Calculated properties

When cubic perovskite lanthanum aluminate (+4.5% biaxial strain in the (111) plane) is calculated with LAK, the lowest Γ-point phonon frequency excluding acoustic modes (imaginary reported as negative) is 94.72 cm^-1.
We ran PBE+U on cubic Bi1 F12 Mn3 [Im-3m, No. 229] and found that its formation enthalpy is -2.72 eV atom⁻¹.
When tetragonal Be1 O2 Zn1 [I-42d, No. 122] is calculated with vdW-DF-cx, the theoretical Eg is 2.86 eV.
When Si2CN4 [Aea2] is calculated with PBE+D3, the theoretical smallest valence-to-conduction band gap at the same k-point is 4.406 eV.
When TaW [R-3m] is calculated with PBE, the DOS within ~0.2 eV of EF is 0.940 states/eV per atom, the average Fermi velocity is 5.602 10⁵ m/s and the structural energy difference relative to the Cmmm form is 387.1 meV atom⁻¹.
We ran PBEsol on CuPt-ordered In0.5Ga0.5Sb [R3m, No. 160] (-1% biaxial strain in the (0001) plane) (remark: without LO-TO splitting) and found that its highest optical phonon frequency at Γ is 209 cm^-1.
We ran PET-MAD-S 1.6 (machine-learned potential) on monoclinic Al4 Cu1 Ru1 [P21/m, No. 11] (+1.5% uniaxial strain along [001]) and found that its average volume per atom is 16.2 Å³/atom.
When InTaAs2I2 [Pm] (at 1 GPa) is calculated with PBE+D3(BJ), the average volume per atom is 26.4 Å³/atom.
In the lab, NbN (Fm-3m) shows a volume of 10.52 Å³/atom (diffraction). When zinc-blende niobium nitride is calculated with r²SCAN, the average volume per atom is 13.4 Å³/atom.
We ran PBE+U on monoclinic As2 O9 Sr2 V1 [Cc, No. 9] and found that its average volume per atom is 13.6 Å³/atom.
When Bi3As5 [R3m] (at 3 GPa) is calculated with PBEsol, the unit cell dimension a is 8.135 angstrom, the length of lattice vector c is 10.37 angstrom, the crystal density is 8.398 g/cm³, the average nearest-neighbour interatomic distance is 2.658 angstrom, the min. Bi–1NN distance is 2.789 angstrom and the distance from Bi to its farthest first-shell neighbor is 3.055 angstrom.
In experiments on unstrained InN (P63mc), the density is 6.81 g/cm³ (298 K). In experiments on unstrained InN (hexagonal, P63mc), a = 3.54, c = 5.704 Å. We ran PBE on indium nitride (-3% biaxial strain in the (10-10) plane) and found that its length of lattice vector c is 5.617 angstrom, its crystal density is 6.881 g/cm³, its average nearest-neighbour interatomic distance is 2.162 angstrom, its min. In–1NN distance is 2.162 angstrom, its distance from In to its farthest first-shell neighbor is 2.169 angstrom and its perpendicular strain ε⊥ along the (10-10) normal is 2.655 %.